Crystal & Symmetry & System & Method & Remark & Highest phonon wavenumber at q = 0 (without LO–TO splitting) [cm-1] & experiment \\
\hline
NiCuSe2 & No. 156 & - & PET-OMat-S (machine-learned potential) & without LO-TO splitting & 244 & - \\
SnPF & No. 187 & - & WC & without LO-TO splitting & 290 & - \\
BAlN2 & P-6m2 & - & PBE & without LO-TO splitting & 1189 & - \\
Ag8YRb & No. 12 & - & PBE & without LO-TO splitting & 158 & - \\
GaSb (gallium antimonide) & - & - & SCAN & without LO-TO splitting & 206 & highest zone-centre phonon = 225.6 cm⁻¹ (zinc blende, Raman scattering) \\
TaZrCN & No. 123 & - & PBE & without LO-TO splitting & 588 & - \\
cubic rubidium hexaiodoplatinate & - & - & PBEsol & without LO-TO splitting & 184 & - \\
In3P2Sb & No. 156 & - & PBEsol & without LO-TO splitting & 316 & In3P2Sb (alloy, F-43m): highest zone-centre phonon = 295 cm⁻¹ (film, room-temperature Raman scattering) \\
ordered InSb0.2As0.8 & No. 8 & - & GFN1-xTB (tight binding) & without LO-TO splitting & 230 & - \\
hcp Ir & P63/mmc & - & PBEsol & without LO-TO splitting & 204 & - \\
B1 tantalum carbide & - & at 7.5 GPa & PET-OMAD-S (machine-learned potential) & without LO-TO splitting & 588 & - \\
CaCN2 (calcium cyanamide) & No. 166 & +2.4% uniaxial strain along [11-20], other dimensions held & PBE & without LO-TO splitting & 2036 & unstrained CaCN2 (R-3m): highest zone-centre phonon = 2031 cm⁻¹ (powder, IR absorption) \\
InAgCu2 & No. 216 & on the lattice of Li2AgIn & r2SCAN & without LO-TO splitting & 128 & - \\
ordered Ge0.25Si0.75 & No. 156 & +2% biaxial strain in the (10-10) plane & PET-OMat-S (machine-learned potential) & without LO-TO splitting & 472 & Ge0.25Si0.75 (diamond-type random alloy, Fd-3m): highest zone-centre phonon = 502 cm⁻¹ (film, 300 K, Raman scattering) \\
ZrSi7C8 & P3m1 & - & PET-OMAD-S (machine-learned potential) & without LO-TO splitting & 898 & - \\
MgGeN2 (magnesium germanium nitride) & No. 166 & - & PET-OMat-S (machine-learned potential) & without LO-TO splitting & 670 & - \\
ZnCdSeTe & No. 156 & - & PBE & without LO-TO splitting & 192 & - \\
KCo2In9 & P6/mmm & at 1 GPa & PBE & without LO-TO splitting & 248 & - \\
A15 V3As & Pm-3n & +1.5% biaxial strain in the (110) plane, other dimensions held & PET-OMat-S (machine-learned potential) & without LO-TO splitting & 255 & - \\
TlCsI2 & No. 123 & - & PBE & without LO-TO splitting & 71 & - \\
Li2Ag4ZnPb & R-3m & - & PET-OMat-S (machine-learned potential) & without LO-TO splitting & 293 & - \\
WS2 (tungsten disulfide) & - & 2D sheet, +1% uniaxial strain in its plane, at right angles to a shortest lattice vector & Stillinger-Weber (force field) & without LO-TO splitting & 486 & - \\
TiSi (titanium monosilicide) & No. 65 & - & PBEsol & without LO-TO splitting & 364 & - \\
Bi3BePS4 & No. 215 & - & PBE & without LO-TO splitting & 600 & - \\
ZnCuO2 & No. 115 & - & PBE & without LO-TO splitting & 485 & - \\
SnZn4SiO8 & No. 82 & - & rigid-ion Morse (force field) & without LO-TO splitting & 846 & - \\
TiSiO4 (titanium orthosilicate) & No. 65 & +3% biaxial strain in the (001) plane & LDA & without LO-TO splitting & 811 & - \\
B2 ruthenium aluminide & No. 221 & +1.2% biaxial strain in the (001) plane & PBEsol & without LO-TO splitting & 316 & - \\
CuAu-I ordered In0.5Ga0.5As & No. 115 & +1.6% biaxial strain in the (001) plane & PBEsol & without LO-TO splitting & 232 & - \\
wurtzite CdTe & P63mc & - & r2SCAN & without LO-TO splitting & 142 & CdTe (F-43m): highest zone-centre phonon = 141 cm⁻¹ (Raman scattering) \\
Ga2CS & No. 160 & -1% uniaxial strain along [0001] & PBEsol & without LO-TO splitting & 646 & - \\
Li3Bi (lithium bismuthide) & No. 194 & -1.6% uniaxial strain along [0001] & PBE & without LO-TO splitting & 414 & - \\